Computed values

Formula & Symmetry & System & Theory & Remark & Ionization potential [eV] & lab value \\
\hline
LiO6Si2V clinopyroxene & C2/c & (110) surface, 12.5 Å film & r²SCAN & - & 4.9 & - \\
Cs2H2S4Th & P-1 & (110) surface, 13.1 Å film & r2SCAN+SOC & - & 4.9 & - \\
O4SbSc & P21/c & (001) surface, 5.3 Å film & GGA-PBEsol & - & 7.0 & - \\
Cs2F4V & I4/mmm & (001) surface, 14.6 Å film & GGA-PBEsol & not the ground state; doubtful: the result may have an error that comes from the set-up or the analysis & 1.3 & - \\
LaTe4Tl5 & C2/m & (110) surface, 8.9 Å film & GGA-PBEsol & - & 4.5 & - \\
AgS2Sb & P2/c & (010) surface, 11.4 Å film & r²SCAN & - & 4.7 & - \\
AsIn5P2Sb2 & Imm2 & (100) surface, 4.4 Å film & SG4 & - & 5.0 & - \\
LiScF4 & I41/a & (001) surface, 10.0 Å film & GGA-PBEsol & - & 9.2 & - \\
SeZn & R3m & (11-20) surface, 10.0 Å film & GGA-PBEsol & - & 5.7 & SeZn (F-43m): ionisation energy = 6.82 eV (vacuum-cleaved surface) \\
Cu2HfS3 & P21/m & (100) surface, 12.1 Å film & r²SCAN & - & 5.1 & - \\
AgAlSe2 & P3m1 & (11-20) surface, 7.4 Å film & HSE & - & 6.4 & - \\
thortveitite-type As2Ca2O7 & - & (110) surface, 5.5 Å film & GGA-PBEsol & doubtful: the cells may differ in a second way, such as a distortion that only some of them made, so their differences needn't come from the stated change & 6.8 & - \\
ordered RbCl0.8I0.2 & I4/mmm & (110) surface, 10.1 Å film & r2SCAN+rVV10 & - & 5.8 & - \\
Cl5Cs2Tl3 & C2/m & (010) surface, 6.8 Å film & r²SCAN & - & 5.0 & - \\
O2Sn & Pnma & (001) surface, 16.9 Å film & HSE & - & 9.2 & O2Sn (rutile, P42/mnm): ionisation energy = 8.5 eV \\
Te2Se & P63mc & sheet, 1 layer & HSE06+D3(BJ) & doubtful & 6.0 & - \\
As2HfMg & R-3m & (11-20) surface, 7.6 Å film & HSE & - & 4.8 & - \\
Cs2H6Si & P-3m1 & (11-20) surface, 11.5 Å film & PBEsol+D3 & - & 3.5 & - \\
Ag2CaS4Sn & I-42m & (100) surface, 12.2 Å film & r2SCAN+D3(BJ)-ATM & - & 5.9 & - \\
Br3CsPd & C2/c & (110) surface, 19.0 Å film & r²SCAN & - & 5.3 & - \\
YAuO2 & P63/mmc & (10-10) surface, 6.1 Å film & HSE06@PBE & - & 6.1 & - \\
InSeTl & - & (100)-oriented slab, about 11 Å thick (on the ordered crystal's own axes), with Ag for the outermost Tl & r²SCAN & - & 4.3 & - \\
Cd5S2Se2Te & Cm & (010) surface, 6.4 Å film & HSE & - & 6.2 & - \\
ordered ZrS1.75Se0.25 & - & 2D slab & r²SCAN & - & 6.7 & - \\
Cl6LiTiTl2 & R-3 & (10-10) surface, 6.0 Å film & r2SCAN+rVV10 & - & 4.9 & - \\
ullmannite-type BiIrTe & - & (001) surface, 6.5 Å film & TASK & - & 4.6 & - \\
ordered In0.5Ga0.5Sb & Pmn21 & (100) surface, 11.1 Å film & HSEsol & - & 4.9 & - \\
SSeZr & Pnma & (010) surface, 7.7 Å film & revTPSS & - & 5.6 & - \\
ClHgTl & - & (100)-oriented slab, about 9 Å thick (on the ordered crystal's own axes) & DFT-LDA & - & 5.5 & - \\
CsGaHg2Te4 & I222 & (001) surface, 14.1 Å film & r²SCAN & - & 5.5 & - \\
MgPb3S3Se & Cm & (010) surface, 8.2 Å film & TASK & - & 4.9 & - \\
CuLa3O6 & - & (110)-oriented slab, about 10 Å thick (on the ordered crystal's own axes) & GGA-PBEsol & - & 5.2 & - \\